DFT results

Cu$_2$MgSSiTe$_3$ [#8] was studied in r²SCAN+D4, where its calculated largest eigenvalue gap in the neighborhood of the Fermi level equals 1.202 eV and its calculated occupied-unoccupied gap equals 1.202 eV.
A neutral native Ge interstitial in Ge$_3$Si$_4$Sn$_3$ [#8] (calculated in a cell of 30 atoms) was studied in HSE, where its calculated largest eigenvalue gap in the neighborhood of the Fermi level equals 0.298 eV and its calculated occupied-unoccupied gap equals 0.298 eV.
Within PBEsol0, KRhTe$_2$ [#166] is found to have a calculated largest eigenvalue gap in the neighborhood of the Fermi level of 1.659 eV and a calculated occupied-unoccupied gap of 1.659 eV.
Ge replacing Sb (site 1 of 3) in AlGa$_4$Sb$_5$ [#119] (substitution level 1/15) was studied in HSE, where its calculated largest eigenvalue gap in the neighborhood of the Fermi level equals 0.904 eV and its calculated occupied-unoccupied gap equals 0.000 eV. In experiments on Al0.2Ga0.8Sb (alloy, F-43m), the band gap is 0.94 eV (300 K, cast ingot, p-type 8.6e17 to 2.8e18 cm-3, optical).
Within GW (G0W0@r²SCAN), AsGa$_2$In$_4$P$_5$ [#6] is found to have a calculated largest eigenvalue gap in the neighborhood of the Fermi level of 1.328 eV and a calculated occupied-unoccupied gap of 1.328 eV.
Within HSE, Pb replacing Zr in orthorhombic perovskite O$_3$SrZr [#62] (substitution level 1/8) is found to have a calculated largest eigenvalue gap in the neighborhood of the Fermi level of 4.412 eV and a calculated occupied-unoccupied gap of 4.412 eV.
Within r²SCAN+rVV10, Au replacing Mg in GeMg$_2$N$_4$Sn [#31] (substitution level 1/8) is found to have a calculated largest eigenvalue gap in the neighborhood of the Fermi level of 0.686 eV and a calculated occupied-unoccupied gap of 0.385 eV.
The neutral Hf vacancy in HfI$_4$ [#2] (calculated in a cell of 30 atoms) was studied in rVV10 (remark: doubtful), where its calculated largest eigenvalue gap in the neighborhood of the Fermi level equals 0.741 eV.
Within HSE, Ge$_4$Si$_3$Sn [#6] is found to have a calculated largest eigenvalue gap in the neighborhood of the Fermi level of 0.708 eV and a calculated occupied-unoccupied gap of 0.708 eV.
In substituting for Ga (site 1 of 3) in Ga7Te10 [R32] (1 in 14) was studied in HSE, where its calculated largest eigenvalue gap in the neighborhood of the Fermi level equals 1.629 eV and its calculated occupied-unoccupied gap equals 1.629 eV.
BaSrSe2O6 [R-3] was studied in DSH, where its calculated largest eigenvalue gap in the neighborhood of the Fermi level equals 7.564 eV and its calculated occupied-unoccupied gap equals 7.564 eV.
Within MS0, Ir replacing Ta in cubic perovskite KO$_3$Ta (substitution level 1/7) is found to have a calculated largest eigenvalue gap in the neighborhood of the Fermi level of 1.917 eV and a calculated occupied-unoccupied gap of 0.000 eV. When undoped KO3Ta (Pm-3m) is measured, the band gap is 3.6 eV (powder, diffuse reflectance absorption spectroscopy).
Within r²SCAN+D3(BJ)-ATM, Bi3AsS6 [Cmc21] is found to have a calculated largest eigenvalue gap in the neighborhood of the Fermi level of 1.682 eV and a calculated occupied-unoccupied gap of 1.682 eV.
A neutral Si antisite on the Sn site in Si$_3$Sn [#8] (calculated in a cell of 40 atoms) was studied in HSE, where its calculated largest eigenvalue gap in the neighborhood of the Fermi level equals 0.751 eV and its calculated occupied-unoccupied gap equals 0.751 eV.
Bi$_4$O$_{12}$Si$_3$ [#220] was studied in DD-PBE0, where its calculated largest eigenvalue gap in the neighborhood of the Fermi level equals 6.106 eV and its calculated occupied-unoccupied gap equals 6.106 eV. Experimentally, it has an optical gap of 4.35 eV (single crystal, transmission cut-off wavelength).
Fr2KAlCl6 [Fm-3m] was studied in HSE, where its calculated largest eigenvalue gap in the neighborhood of the Fermi level equals 5.985 eV and its calculated occupied-unoccupied gap equals 5.985 eV.